Computed values

Q: What does DFT (PBEsol) give for B<sub>6</sub>PN<sub>3</sub>Sb<sub>2</sub> [P3m1] (remark: without LO-TO splitting)?
A: The ω<sub>max</sub>(Γ) is 1135 1/cm.

Q: What does SevenNet-l3i5 (machine-learned potential) give for wurtz-stannite Cu<sub>2</sub>MgSiS<sub>4</sub> (+1% biaxial strain in the (001) plane, other dimensions held)?
A: The strain energy per atom is 1.899 meV atom⁻¹ and the average in-plane stress (tensile positive) is 1.569 GPa.

Task: estimate the r2SCAN meta-GGA result for Cu<sub>2</sub>BaO<sub>2</sub> [I4<sub>1</sub>/amd] (+1% biaxial strain in the (001) plane).
Answer: strain energy per atom 0.677 meV atom⁻¹ and average in-plane stress (tensile positive) 0.835 GPa

Task: estimate the HSEsol result for Mg<sub>2</sub>Pb<sub>2</sub>SeTe<sub>3</sub> [P-4m2].
Answer: theoretical smallest valence-to-conduction band gap at the same k-point 1.521 eV and hole effective mass m<sub>h</sub>* harmonically averaged over directions 0.619 m_0

Q: What does r2SCANh give for ZnTe [P6422] (-3% biaxial strain in the (10-10) plane)?
A: The theoretical smallest valence-to-conduction band gap at the same k-point is 1.367 eV.
Experiment gives unstrained ZnTe (cubic, F-43m) a band gap of 2.26 eV (300 K).

Q: What does DFT-LDA give for InSbSeTe2 [R3m]?
A: The E<sub>f</sub> is -0.24 eV atom⁻¹.

Q: What does DFT (PBEsol) give for ZrAl<sub>2</sub>BaO<sub>6</sub> [P2<sub>1</sub>/c]?
A: The hole effective mass m<sub>h</sub>* harmonically averaged over directions is 1.410 m_0, the modulus of rigidity (Hill average) is 68.24 GPa, the VRH Young's modulus is 173.7 GPa, the ν<sub>VRH</sub> is 0.273 and the longitudinal wave speed c<sub>L</sub> in a polycrystal is 6.869 km s⁻¹.

Q: What does PET-OMAD-S (machine-learned potential) give for Mg<sub>3</sub>Ag<sub>5</sub> [C2/m]?
A: The bulk modulus B<sub>0</sub> is 77 GPa.

Q: What does r2SCAN+D3(BJ) give for VMoS<sub>2</sub>Se<sub>2</sub> [P-6m2]?
A: The unit cell dimension a is 3.242 angstrom, the c-axis length is 12.48 angstrom, the D<sub>calc</sub> is 5.394 g/cm3 and the mean nearest-neighbour (NN) spacing is 2.443 angstrom.

Q: What does HSE06 hybrid DFT give for AlRbSbH [P6<sub>3</sub>mc]?
A: The D<sub>calc</sub> is 3.536 g/cm3, the mean nearest-neighbour (NN) spacing is 2.215 angstrom, the unit cell dimension a is 4.405 angstrom, the c-axis length is 13.15 angstrom and the mean Sb-site bond distance (CN = 3) is 2.697 angstrom.

Task: estimate the GW (G₀W₀@PBEsol) result for Sr<sub>2</sub>OTe [P4/nmm] (at 8 GPa).
Answer: absorption edge at α = 10 μm⁻¹ 4.021 eV, R at 589 nm 15.38 %, refractive index n (λ = 589 nm) 2.290, k at 589 nm 0.000, refractive index n (λ = 193 nm) 2.409 and k at 193 nm 1.279

Q: What does HSE06 hybrid DFT give for SnIr<sub>2</sub>B<sub>2</sub> [I4/mmm]?
A: The electronic density of states near the Fermi level (within about 0.2 eV) is 0.216 states/eV per atom.

Task: estimate the OFR2 result for Al<sub>2</sub>Ni<sub>3</sub>Cr [Cmmm] (spins up-up-down) (remark: doubtful).
Answer: E − E(FM start) 99.73 meV per Cr atom

Task: estimate the PET-OMat-S (machine-learned potential) result for SrNa<sub>2</sub>SiSe<sub>4</sub> [I-42m].
Answer: atomic volume 27.8 Å³ per atom

Q: What does PBEsol+SOC give for Rh<sub>2</sub>NpGe<sub>2</sub> [I4/mmm] (+4.5% uniaxial strain along [001])?
A: The magnetic moment is 0.73 μB per atom.

Task: estimate the r2SCAN meta-GGA result for Sn<sub>3</sub>CdO<sub>4</sub> [I4mm].
Answer: hole effective mass m<sub>h</sub>* harmonically averaged over directions 0.661 m_0

Q: What does PET-OMAD-S (machine-learned potential) give for Ag<sub>5</sub>La [F-43m]?
A: The atomic volume is 19.9 Å³ per atom.

Q: What does r2SCAN+rVV10 give for CdCo<sub>3</sub>Ca<sub>2</sub> [R-3m]?
A: The magnetic moment is 0.63 μB per atom.

Task: estimate the r2SCAN+SOC result for CuSiP<sub>2</sub> [I-42d].
Answer: electronic density of states near the Fermi level (within about 0.2 eV) 0.543 states/eV per atom

Task: estimate the DFT (PBEsol) result for Ga<sub>2</sub>Ni<sub>4</sub>ZrHf<sub>3</sub>Sb<sub>2</sub> [C2] (-2.4% uniaxial strain along [001]).
Answer: theoretical E<sub>gap</sub> 0.39 eV

Task: estimate the rVV10 result for WZ aluminum arsenide (+2% uniaxial strain along [0001]).
Answer: atomic volume 24.2 Å³ per atom
As measured, unstrained AlAs (F-43m) has a volume of 22.67 Å³/atom (diffraction).

Q: What does HSE06+D3 give for β-PbO [Pbcm] (-1.6% uniaxial strain along [001])?
A: The theoretical E<sub>gap</sub> is 3.08 eV.
As measured, unstrained PbO (massicot, Pbcm) has a band gap of 2.8 eV.

Task: estimate the OFR2 result for NbIr [Pnma] (remark: doubtful: it includes the strain energy of another functional's geometry).
Answer: E<sub>f</sub> -0.50 eV atom⁻¹

Task: estimate the r2SCAN+D3(BJ) result for PtVTiS<sub>6</sub> [Cm].
Answer: E<sub>f</sub> -1.01 eV atom⁻¹

Task: estimate the PET-OMat-S (machine-learned potential) result for Zn<sub>4</sub>NiPt<sub>5</sub> [P4/mmm].
Answer: modulus of rigidity (Hill average) 61.00 GPa, VRH Young's modulus 164.2 GPa, stiffness matrix element C11 277.4 GPa, stiffness matrix element C12 109.1 GPa, stiffness matrix element C13 156.6 GPa and stiffness matrix element C33 206.0 GPa

Task: estimate the WC result for CsCl-type CoSi [Pm-3m] (-1.6% uniaxial strain along [001]).
Answer: electronic density of states near the Fermi level (within about 0.2 eV) 0.852 states/eV per atom, average Fermi velocity 2.548 10⁵ m/s, spin polarization near E<sub>F</sub> -51.91 % and largest atomic spin magnetic moment 0.478 Bohr magnetons

Task: estimate the DFT (PBEsol) result for Mo<sub>2</sub>V [P2<sub>1</sub>/m] (remark: doubtful: two programs disagree under PBEsol).
Answer: refractive index n (λ = 589 nm) 3.960, k at 589 nm 4.172 and k at 193 nm 3.007

Task: estimate the rev-vdW-DF2 result for CoV2S6 [C2/m].
Answer: atomic volume 16.9 Å³ per atom

Q: What does r2SCAN+rVV10 give for C<sub>13</sub>H<sub>6</sub>Cl<sub>2</sub>N<sub>3</sub>O<sub>2</sub> [P2<sub>1</sub>/c] (-1.5% biaxial strain in the (001) plane)?
A: The theoretical E<sub>gap</sub> is 0.87 eV.

Q: What does PBE0 give for AlGa<sub>2</sub>N<sub>3</sub> [P3m1] (-1% biaxial strain in the (0001) plane)?
A: The theoretical E<sub>gap</sub> is 4.58 eV.
Experiment gives AlGa2N3 (alloy, P63mc) a band gap of 4.09 eV (film, photoluminescence peak).

Task: estimate the r2SCAN meta-GGA result for Pd<sub>2</sub>Co [Immm] (+1.5% biaxial strain in the (001) plane).
Answer: atomic volume 14.1 Å³ per atom

Q: What does GAM give for VSrF<sub>6</sub> [R-3m] (on the lattice of BaVF6)?
A: The largest atomic spin magnetic moment is 1.056 Bohr magnetons.